Calculated properties

Calculations on cadmium thiogallate (CdGa2S4) with HSE06 yield a theoretical bandgap of 3.30 eV. When it is measured, the band gap is 3.44 eV. Calculations on Pd3S4Cl2 in C2/m with HSE06 with spin-orbit coupling yield a theoretical bandgap of 1.30 eV. With PBE, we obtain for Al4Pt4Ho3 in Immm (remark: 4f levels left out) a theoretical bandgap of 0.00 eV. With rev-vdW-DF2, we obtain for NaPO2F2 in P-421m a theoretical bandgap of 5.06 eV. With HSE06, we obtain for BiSrO3 in I4/m a theoretical bandgap of 0.92 eV. Calculations on Th3Mn2N6 in I4/mmm with r²SCAN yield a theoretical bandgap of 0.00 eV. With r²SCAN, we obtain for europium(II) sulfate (EuSO4) in F-43m a theoretical bandgap of 1.16 eV. Calculations on tetragonal zircon BiVO4 in I41/amd with r²SCAN yield a theoretical bandgap of 2.88 eV. Calculations on sodium cuprate(III) (NaCuO2) in C2/m with HSE06 yield a theoretical bandgap of 2.58 eV. With r²SCAN, we obtain for VSc3H8 in Pm-3m a theoretical bandgap of 0.00 eV. Calculations on KAsN3 in P-42m with r2SCAN+rVV10 yield a theoretical bandgap of 3.43 eV. Calculations on Ba(OCN)2 in P21/m with PBE yield a theoretical bandgap of 4.88 eV.